Eu₃PbN (Pm3̄m, #221) by r²SCAN+rVV10 → formation energy per atom -1.03 eV/atom
CsAlSiO₄ (C2/m, #12) by r²SCAN+rVV10 → formation energy per atom -3.06 eV/atom
AgAuF₄ (P4/mbm, #127) by r2SCAN → formation energy per atom -1.28 eV/atom
LiCo₂AsP (P4/mmm, #123) by r2SCAN → formation energy per atom -0.45 eV/atom
rock-salt RbH (Fm-3m) by r²SCAN+rVV10 → formation energy per atom -0.28 eV/atom; vs measured: formation enthalpy -52.3 kJ/mol, or -0.271 eV/atom (powder, tabulated standard enthalpy of formation)
Hf₃Ti₂Co₅As₅ (R3m, #160) by r2SCAN → formation energy per atom -0.82 eV/atom
Rb₂FeCl₆ (Fm3̄m, #225) by r²SCAN+U+rVV10 → formation energy per atom -1.50 eV/atom
Sn₄As₃ (R3̄m, #166) by r2SCAN → formation energy per atom -0.05 eV/atom
CaMg(CO₃)₂ (R3̄c, #167) by r2SCAN → formation energy per atom -2.32 eV/atom; vs measured: formation enthalpy -2317 kJ/mol (dolomite, 298 K, cation-disordered)
Mg₂Cu₂BeSi (Ama2, #40) by r2SCAN → formation energy per atom -0.17 eV/atom
Fe₇PdN (I4̄m2, #119) by r2SCAN → formation energy per atom -0.03 eV/atom
Co₇Mn₂Se₈ (R3m, #160) by r2SCAN → formation energy per atom -0.33 eV/atom
CaSO4 (I-42m) by r2SCAN → formation energy per atom -2.37 eV/atom; vs measured: CaSO4 (Cmcm): formation enthalpy -1434.5 kJ/mol, or -2.4779 eV/atom (298 K, anhydrous)
KCuZnTe₂ (Cccm, #66) by PBE → formation energy per atom -0.52 eV/atom
CsMgSb (P4/nmm, #129) by r²SCAN+rVV10 → formation energy per atom -0.76 eV/atom
MnScTiO4 (C2/m) by r²SCAN+U+rVV10 → formation energy per atom -3.12 eV/atom
Sb3C16F9 (P3) by r²SCAN+rVV10 → formation energy per atom -0.98 eV/atom
Na₂CaHfH₈ (I4̄, #82) by r2SCAN → formation energy per atom -0.43 eV/atom
BiAuSe₂ (P3̄m1, #164) by r²SCAN+rVV10 → formation energy per atom -0.10 eV/atom
Li2IrO4 (P2/c) by r2SCAN → formation energy per atom -1.38 eV/atom
Ba2MgZnGe2 (P-4m2) by r2SCAN → formation energy per atom -0.58 eV/atom
TlAgTe (P4/nmm, #129) by r2SCAN → formation energy per atom -0.25 eV/atom; vs measured: TlAgTe (Pnma): formation enthalpy -0.217 eV/atom (298 K, EMF)
BaNiSi₃ (I4mm, #107) by r2SCAN → formation energy per atom -0.36 eV/atom
K₂TlSb (Fm3̄m, #225) by r²SCAN+rVV10 → formation energy per atom -0.35 eV/atom